r2SCAN predicts that Hf2 Ni2 Si6 Ti1 W1 (Cm, No. 8) has a mean bond length at the Ti site for 10-fold coordination of 2.606 angstrom and a mean bond length at the W site for 10-fold coordination of 2.597 angstrom.
PBEsol predicts that the (11-20) C1 Cr1 N1 Zr1 surface (R3m, No. 160) (d_slab = 4.7 Å) (remark: not the ground state) has a DOS within ~0.2 eV of EF of 0.482 states/eV per atom, a spin polarization P close to the Fermi level of 9.44 % and a highest spin magnetic moment among all atomic sites of 1.672 μB.
PET-OMat-S (machine-learned potential) predicts that the (110) surface of NbFeIrAl (F-43m) (4.3 Å film) has a specific surface energy of 2.01 J/m^2.
r2SCAN+rVV10 gives the (010) surface of InGa2P2Sb (Imm2) (4.1 Å film) an electron affinity (EA) of 3.68 eV.
PET-OMat-S (machine-learned potential) gives Te1 Zn1 (P6_422, No. 181) an atomic volume of 26.6 Å³ per atom. In experiments on Te1 Zn1 (F-43m), the volume is 28.22 Å³/atom (diffraction).
PBEsol gives the (001) surface of MoIr2 (I41/amd) (17.3 Å film) a DOS within ~0.2 eV of EF of 0.787 states/eV per atom.
r2SCAN predicts that B3 N6 Na1 Pb2 Sr2 (Fmmm, No. 69) has a bulk modulus B of 81 GPa.
r2SCAN+D4 gives an isolated sheet of Al2 Mg2 Se3 Te2 (P-3m1, No. 164) (layer count 2) a hole effective mass (harmonic mean over directions) of 0.587 mₑ.
optPBE-vdW predicts that a neutral O vacancy (site 3 of 3) in La3InO3 (C2/m) (28-atom cell, from the pure elements) (remark: doubtful: it includes the strain energy of another functional's geometry) has a formation enthalpy of 6.58 eV.
PBEsol predicts that Ga1 Ni1 Pt1 (C2/m, No. 12) has a bulk modulus B of 210 GPa.
vdW-DF2 gives the (110) Ir4 Ni5 surface (I4/mmm, No. 139) (d_slab = 11.0 Å) (remark: doubtful: it includes the strain energy of another functional's geometry) a specific surface energy of 2.08 J/m^2.
LDA gives Al1 Mn1 Ni1 Ru1 (F-43m, No. 216) a calculated energy band gap of 0.00 eV.
r2SCAN+SOC predicts that the (110) surface of Hf3TiPd2 (P4mm) (6.8 Å film) (remark: doubtful: it includes the strain energy of another functional's geometry) has a specific surface energy of 2.04 J/m^2.
r2SCAN+SOC gives Si4 Ti3 Zr2 (P2_1/c, No. 14) a DOS within ~0.4 eV of EF of 0.583 states/eV per atom.
r2SCAN gives a germanium substitutional on gallium in Ga1 La1 O1 Se2 (Pca2_1, No. 29) (on 1 of 8 sublattice sites) an a of 5.980 angstrom, a length of lattice vector b of 12.40 angstrom, a lattice parameter c of 5.961 angstrom, a doped-site bond distance d_avg, averaged over the 4 nearest neighbours of 2.517 angstrom and a per-atom volume change ΔV/V0 of 0.220 %.
rVV10 gives an isolated sheet of O4 Sc1 Ta1 (P2/m, No. 10) (layer count 3) a cleaving energy of 0.35 J/m^2.